DFT results

## InGaN2 in P3m1, -1.5% biaxial strain in the (0001) plane
HSE06@PBE results
calculated Eg (direct): 1.473 eV
measured: In0.5Ga0.5N (alloy, wurtzite, P63mc): band gap 1.75 eV (film, 295 K, optical absorption)

## TaSbO5 in No. 12
HSE06@PBE results
calculated Eg (direct): 3.735 eV

## Na2SnWO6 in No. 148
HSE06@PBE results
calculated Eg (direct): 4.888 eV

## titanium dioxide in No. 87
PBEsol results
calculated Eg (direct): 2.267 eV
measured: TiO2 (anatase, I41/amd): smallest direct gap 3.98 eV (experiment quoted from earlier work)

## HfZr2TiO8 in No. 8, at a pressure of 12 GPa
HSE06 results
calculated Eg (direct): 4.787 eV

## MgS2 in R-3m, +3% shear strain between [0001] and [1-100]
PBE+D3 results
calculated Eg (direct): 1.055 eV

## o-hafnia in No. 29
HSE03 results
calculated Eg (direct): 6.062 eV
measured: HfO2 (monoclinic, P21/c): smallest direct gap 5.61 eV (powder, 300 K, diffuse reflectance)

## anatase-type SnO2 in I41/amd, -1.2% biaxial strain in the (001) plane
HSE06@PBE results
calculated Eg (direct): 3.761 eV
measured: SnO2 (P42/mnm): band gap 3.6 eV (n-type)

## HfSnO4 in No. 166
optB86b-vdW results
calculated Eg (direct): 2.848 eV

## SnSi4C5 in No. 44, under biaxial strain of +0.5% in the (001) plane
HSE06@PBE results
calculated Eg (direct): 1.835 eV

## Ga3AsP2O12 in C2
r²SCAN results
calculated Eg (direct): 4.747 eV

## Cd2MgS3 in No. 119, lattice parameters set to Cd2MgSe3 values
PBEsol results
calculated Eg (direct): 1.278 eV